Simulation summary

| Crystal | Symmetry | Case | Method | Remark | Result | lab value |
|---|---|---|---|---|---|---|
| Zr8NO2(10-10) slab | P-3m1, No. 164 | film 17.5 angstroms in thickness | SevenNet-0 (machine-learned potential) | - | surface formation energy 1.17 J/m^2 | - |
| Sc4AuZnGa2 | R-3m, No. 166 | neutral vacant Ga site, 32-atom supercell, referenced to the pure elements | r2SCAN meta-GGA | - | formation energy E_f 1.98 eV | - |
| KCr3S5 | C2/m, No. 12 | neutral vacant S site (site 4 of 5), periodic cell with 36 atoms | DFT (PBEsol) | not the ground state | total magnetization of the cell 36 μB; largest on-site spin moment 2.906 μB | - |
| luzonite Cu3AsS4 | - | Si incorporated on the As sublattice, substituted fraction x = 1/4 | DFT-LDA | doubtful: it includes the strain energy of another functional's geometry | substitution energy E_sub -2.22 eV | - |
| Ag2CuSnSe4 | I-4, No. 82 | Co incorporated on the Cu sublattice, substituted fraction x = 1/4 | DFT (PBEsol) | - | electronic DOS in a window of about ±0.4 eV centered on the Fermi energy 0.466 states/eV per atom; near-E_F spin polarization 1.14 %; total magnetization of the cell 2.617 μB; largest on-site spin moment 1.801 μB | - |
| HfSe2I2 | P-1, No. 2 | - | rev-vdW-DF2 | doubtful | electron effective mass m* 1.25 mₑ | - |
| Ca6Sn2O | P-3m1, No. 164 | neutral vacant Ca site, periodic cell with 27 atoms | DFT (PBEsol) | - | calculated energy gap between occupied and unoccupied states 0.000 eV | - |
| Cs3Rb2CuSb2(10-10) slab | R-3m, No. 166 | film 9.0 angstroms in thickness | r2SCAN meta-GGA | - | ionization potential (IP) 1.73 eV | - |
| ordered Hf0.5Zr0.5S1.25Te0.75 | - | Cl incorporated on the S sublattice (site 3 of 5) in a sheet, substituted fraction x = 1/15 | MACE-MPA-0 (machine-learned potential) | - | substitution energy E_sub -0.70 eV | - |
| In2Ga2N3As | Cm, No. 8 | neutral As-on-Ga antisite (site 1 of 2), periodic cell with 32 atoms | r2SCAN+SOC | - | electronic DOS in a window of about ±0.4 eV centered on the Fermi energy 0.112 states/eV per atom | - |
| AgBi3Te4 | I4/mmm, No. 139 | - | r2SCAN meta-GGA | - | formation energy -0.09 eV per atom | - |
| Hf4CN | Cmmm | - | HSE06 hybrid DFT | - | calculated electronic band gap 0.00 eV | - |
| KFeCl3 | C2/m | - | DFT (PBEsol) | - | total magnetic moment per atom 0.80 μB/atom | - |
| AlTaO4 (aluminum orthotantalate) | P21, No. 4 | - | r2SCAN meta-GGA | - | volume per atom 9.8 Å^3/atom | AlTaO4 (C2/m): volume 11.73 Å³/atom (diffraction) |
| Hf2Fe3Sn | P63/mmc, No. 194 | neutral Sn-on-Hf antisite, periodic cell with 36 atoms | r2SCAN meta-GGA | - | mean radial displacement of the defect's first coordination shell (positive outward) 0.008 angstrom; maximum change in position of a host atom 0.092 angstrom | - |
| SrMgZnF6 | P312, No. 149 | - | DFT (PBEsol) | - | polycrystalline shear wave velocity 2.739 km/s; Debye temperature from elastic constants 380.2 K | - |
| TaZnAl2 | P4/mmm, No. 123 | neutral Ta-on-Al antisite, 32-atom supercell, referenced to the pure elements | r2SCAN meta-GGA | - | formation energy E_f 0.34 eV | - |
| FeSeO4 | Pmn21 | - | SevenNet-l3i5 (machine-learned potential) | not the ground state | isotropic shear modulus μ (Hill approximation) 28.16 GPa; VRH-averaged elastic modulus E 74.04 GPa; Hill-averaged Poisson ratio 0.315; polycrystalline longitudinal elastic wave velocity v_l 4.917 km/s; polycrystalline shear wave velocity 2.556 km/s; Debye temperature from elastic constants 364.4 K | - |
| InTeS | Cmcm, No. 63 | - | DFT (PBEsol) | - | wavenumber of the lowest-lying optical phonon at the Brillouin zone centre (negative if imaginary) 15.33 cm^-1 | - |
| Rb3SF | Pm-3m, No. 221 | - | DFT (PBEsol) | - | isotropic shear modulus μ (Hill approximation) 12.73 GPa; VRH-averaged elastic modulus E 32.32 GPa; C11 54.37 GPa; C12 7.91 GPa; C44 8.31 GPa; Hill-averaged Poisson ratio 0.270 | - |
| V2CSn MAX phase | - | - | PET-MAD-S 1.6 (machine-learned potential) | - | isotropic shear modulus μ (Hill approximation) 81.22 GPa; VRH-averaged elastic modulus E 206.1 GPa; C11 238.9 GPa; C12 90.64 GPa; C13 101.1 GPa; C33 276.9 GPa | - |
| BaRhGe3 | I4mm | (100) surface, 9.0 Å film | DFT-LDA | - | electronic DOS in a window of about ±0.2 eV centered on the Fermi energy 0.641 states/eV per atom | - |
| Mg5Zr3Ta | Imm2 | - | PET-OMAD-S (machine-learned potential) | - | formation energy 0.08 eV per atom | - |
| W2B2C | Imm2, No. 44 | - | PET-MAD-S 1.6 (machine-learned potential) | - | incompressibility 311 GPa | - |